DFT results

Q: What does r2SCAN give for TaWN2 (space group #25) (+1% (010) biaxial strain) (remark: without LO-TO splitting)?
A: The highest Γ-point phonon frequency is 587 cm^-1.

Task: estimate the PET-MAD-S 1.6 (machine-learned potential) result for InGaPAs (space group P-4m2) (+0.75% biaxial strain in the (001) plane) (remark: without LO-TO splitting).
Answer: highest Γ-point phonon frequency 337 cm^-1

Q: What does PBE give for TiSiO4 (space group #216) (remark: without LO-TO splitting)?
A: The highest Γ-point phonon frequency is 1053 cm^-1.

Task: estimate the Stillinger-Weber (force field) result for Hg5Se2Te3 (space group R3m) (+2% biaxial strain in the (001) plane) (remark: without LO-TO splitting).
Answer: highest Γ-point phonon frequency 199 cm^-1

Q: What does PET-OMat-S (machine-learned potential) give for Co2Ag2In3Al3 (space group #6) (remark: without LO-TO splitting)?
A: The highest Γ-point phonon frequency is 334 cm^-1.

Task: estimate the MS2 result for GaAs (-3% uniaxial deformation along [001]) (remark: without LO-TO splitting).
Answer: highest Γ-point phonon frequency 277 cm^-1
Experiment gives unstrained GaAs (F-43m) a highest zone-centre phonon of 267.5 cm⁻¹ (zone-centre TO phonon).

Q: What does r2SCAN give for HfTaC2 (space group #123) (remark: without LO-TO splitting)?
A: The highest Γ-point phonon frequency is 634 cm^-1.

Task: estimate the PBEsol result for CsO3Cl (space group #62) (remark: without LO-TO splitting).
Answer: highest Γ-point phonon frequency 949 cm^-1

Q: What does PBEsol give for ZnGeN2 (space group #166) ((10-10) biaxial strain, ε∥ = +1.5%, ε⊥ = 0) (remark: without LO-TO splitting)?
A: The highest Γ-point phonon frequency is 602 cm^-1.
Experimentally, unstrained ZnGeN2 (Pna21) has a highest zone-centre phonon of 785.9 cm⁻¹ (single crystal, polarized micro-Raman).

Q: What does PBE give for In3AlGa2As6 (space group P31m) (remark: without LO-TO splitting)?
A: The highest Γ-point phonon frequency is 319 cm^-1.

Q: What does r2SCAN give for Cd3Hg2S3Se2 (space group #160) (-1.5% (0001) biaxial strain) (remark: without LO-TO splitting)?
A: The highest Γ-point phonon frequency is 291 cm^-1.

Q: What does PBE give for Si2GeSn (space group #25) (remark: without LO-TO splitting)?
A: The highest Γ-point phonon frequency is 431 cm^-1.

Q: What does PBE give for galena (PbS) (remark: without LO-TO splitting)?
A: The highest Γ-point phonon frequency is 56 cm^-1.
Experimentally, PbS (Fm-3m) has a highest zone-centre phonon of 65 cm⁻¹ (at 300 K).

Task: estimate the PBEsol result for BeCdNCl (space group #156) (remark: without LO-TO splitting).
Answer: highest Γ-point phonon frequency 1096 cm^-1

Q: What does MACE-MPA-0 (machine-learned potential) give for HfZr3Ru2N6 (space group #164) (remark: without LO-TO splitting)?
A: The highest Γ-point phonon frequency is 431 cm^-1.

Task: estimate the PBEsol result for CaHgOS (space group P63mc) (+0.8% biaxial strain in the (0001) plane) (remark: without LO-TO splitting).
Answer: highest Γ-point phonon frequency 508 cm^-1